{"formula": "SnZrO3", "sg": "P4mm", "xc": "LDA (VWN)", "calculated lowest direct band-gap energy E_dir [eV]": 2.122}
{"formula": "germanium-III", "case": "+1.2% strain applied along the [110] axis", "xc": "DFT-PBE", "calculated lowest direct band-gap energy E_dir [eV]": 0.217}
{"formula": "ilmenite-type magnesium metastannate", "sg": "R-3", "xc": "DFT-r2SCAN", "calculated lowest direct band-gap energy E_dir [eV]": 3.735}
{"formula": "TiO2 (titanium(IV) oxide)", "sg": "P4_2/nmc", "case": "lattice parameters set to HfO2 values", "xc": "r²SCANh", "calculated lowest direct band-gap energy E_dir [eV]": 3.314, "lab value": "unstrained TiO2 (anatase, I41/amd): smallest direct gap 3.98 eV (experiment quoted from earlier work)"}
{"formula": "LuScTa2Se8", "sg": "Cm", "case": "+1.5% (010) biaxial strain", "xc": "DFT-PBE", "calculated lowest direct band-gap energy E_dir [eV]": 0.826}
{"formula": "WMoSe4", "case": "sheet, +1% biaxial strain in its plane", "xc": "DFT (LDA)", "calculated lowest direct band-gap energy E_dir [eV]": 1.408}
{"formula": "AlLaFe2O6", "sg": "R3", "xc": "mBJ", "calculated lowest direct band-gap energy E_dir [eV]": 2.286}
{"formula": "wurtzite Si0.5Ge0.5", "sg": "P6_3mc", "xc": "GW (G₀W₀@LDA)", "calculated lowest direct band-gap energy E_dir [eV]": 0.853}
{"formula": "ordered Hf0.75Zr0.25O2", "sg": "P1", "case": "+1.5% shear deformation between [010] and [001]", "xc": "HSE06@PBE", "calculated lowest direct band-gap energy E_dir [eV]": 5.879}
{"formula": "Ba2BiTaS6", "sg": "R-3", "xc": "DFT-PBE", "calculated lowest direct band-gap energy E_dir [eV]": 1.102}
{"formula": "ordered Hf0.5Zr0.5O2", "sg": "P2_1/m", "xc": "HSE06@PBE", "calculated lowest direct band-gap energy E_dir [eV]": 6.374}
{"formula": "In3Al3PAs5", "sg": "P3m1", "case": "+3% (0001) biaxial strain", "xc": "DFT (LDA)", "calculated lowest direct band-gap energy E_dir [eV]": 0.394}
{"formula": "β-tridymite silicon(IV) oxide", "sg": "P6_3/mmc", "case": "-3% strain applied along the [1-100] axis", "xc": "DFT-PBEsol", "calculated lowest direct band-gap energy E_dir [eV]": 5.403, "lab value": "unstrained SiO2 (P42/mnm): optical gap 8.75 eV (single crystal, 290 K, optical absorption threshold)"}
{"formula": "Ga3AlO6", "sg": "Cm", "case": "+1.5% biaxial strain in the (001) plane", "xc": "DFT-PBEsol", "calculated lowest direct band-gap energy E_dir [eV]": 2.488, "lab value": "Al0.5Ga1.5O3 (alloy, monoclinic beta, C2/m): band gap 5.15 eV (film, XPS energy loss onset)"}
{"formula": "ordered WS0.75Se1.25", "sg": "P3m1", "case": "+2.25% [0001] uniaxial strain, lateral dimensions fixed", "xc": "GFN1-xTB (tight binding)", "remark": "doubtful: it relaxed to a cell whose proportions differ from the given one's by over 8%", "calculated lowest direct band-gap energy E_dir [eV]": 1.576}
{"formula": "ZnSn3O4", "sg": "P4mm", "case": "P = 2 GPa", "xc": "HSE06@PBE", "calculated lowest direct band-gap energy E_dir [eV]": 2.290}